Calculated properties

gamma-MnS (space group P6₃mc) / r2SCAN (remark: without LO-TO splitting) / maximum zone-center phonon frequency (no LO-TO splitting) 304 cm-1; vs experiment: MnS (rock salt, Fm-3m): highest zone-centre phonon 185 cm⁻¹ (infrared reflectance)
BiPdSbO₆ (space group P3̄1c) / r2SCAN / vib. free energy (50 K) 67 meV/atom / vib. free energy (100 K) 65 meV/atom / vib. free energy (200 K) 55 meV/atom / vib. free energy (298 K) 38 meV/atom / vib. free energy (600 K) -51 meV/atom / vib. free energy (1000 K) -223 meV/atom
NaHF2 (space group I4/mcm), holes / HSE06 with spin–orbit coupling / maximum PF/τ at room temperature 58 ×10¹⁰ W/(m K² s) / maximum PF/τ at 600 K 88 ×10¹⁰ W/(m K² s) / maximum PF/τ at 900 K 97 ×10¹⁰ W/(m K² s)
Ag2ZnSiS4 (space group Pc) / r2SCAN / hole Fröhlich mass 0.96 m_0 / Fröhlich-model mass m* of conduction electrons 0.23 m_0
Ru₅Si₃ (space group Pbam) / r2SCAN / unscreened plasma frequency 3.1 eV / r.m.s. band velocity at the Fermi level 0.26 ×10⁶ m/s / logarithmic moment ω_ln of the Eliashberg function 16 meV / coupling-weighted RMS phonon energy 21 meV / λ⟨ω²⟩ 310 meV² / median phonon energy weighted by α²F(ω)/ω 17 meV
Ta₅Ga₃ (space group I4/mcm) / r2SCAN / maximum phonon frequency 297 cm-1 / phonon band centre 157 cm-1 / Θ_D from the first moment of the phonon DOS 301 K / maximum phonon gap 0 cm-1 / energy of zero-point lattice vibrations 29.1 meV/atom / isochoric specific heat capacity (298 K) 0.170 kJ/(kg K)
Mg4ZnSe5 (space group R3m), electrons / HSE06 with spin–orbit coupling / Seebeck coefficient α for a doping density of 1e+18/cm³ at 900 K -432 μV/K / Seebeck coefficient α for a doping density of 1e+19/cm³ at 900 K -240 μV/K / Seebeck coefficient α for a doping density of 1e+20/cm³ at 900 K -80 μV/K
AgZn₃InS₅ (space group P1) / r2SCAN (remark: signs depend on the cell's orientation) / piezoelectric strain coefficient d21 0.0 pC/N / piezoelectric strain coefficient d22 -0.1 pC/N / piezoelectric strain coefficient d23 0.0 pC/N / piezoelectric strain coefficient d24 -0.3 pC/N / piezoelectric strain coefficient d25 -0.3 pC/N / piezoelectric strain coefficient d26 -6.5 pC/N